| compound | symmetry | experimental value | theory | atomic volume [Å3/atom] |
|---|---|---|---|---|
| CuInSiS₄ | I-4 | - | DFT-r2SCAN | 21.8 |
| ScGaN2 | Pmc21 | - | DFT-HSE06 | 12.8 |
| Ra3TiTa4O15 | Pc | - | DFT-r2SCAN | 14.1 |
| stannite-type copper magnesium tin selenide | - | - | r2SCANh | 23.9 |
| Hf-Mo-Fe compound Hf₉Mo₄Fe | P6₃/mmc | - | DFT-r2SCAN | 19.5 |
| Zn₂Ni₃O₈ (zinc nickel oxide) | C2/m | - | r2SCAN+U | 9.7 |
| Bi₅Ir₂O₁₂ (bismuth iridium oxide) | C2/m | - | DFT-r2SCAN | 14.5 |
| Y₆TeO₁₂ | R-3 | - | DFT-r2SCAN | 13.6 |
| MgTiN₂ (magnesium titanium nitride) | R-3m | - | r2SCAN+rVV10 | 9.7 |
| ε-dititanium nitride | - | volume = 12.37 Å³/atom (diffraction) | r2SCAN+rVV10 | 12.2 |
| MgHf3O | Cmcm | - | DFT-r2SCAN | 17.8 |
| Ca6MoO8 | Fm-3m | - | DFT-r2SCAN | 14.1 |
| Au-Hg-In-Sn compound Au₂HgIn₂Sn | P-4m2 | - | DFT-r2SCAN | 24.0 |
| Y-Ag-Al compound Y₂AgAl₃ | Cm | - | DFT-PBEsol | 20.8 |
| Mg-Pd-Au compound MgPdAu₄ | C2/m | - | DFT-r2SCAN | 16.9 |
| Li-Ba-In compound Li₂Ba₂In | C2/c | - | DFT-r2SCAN | 35.3 |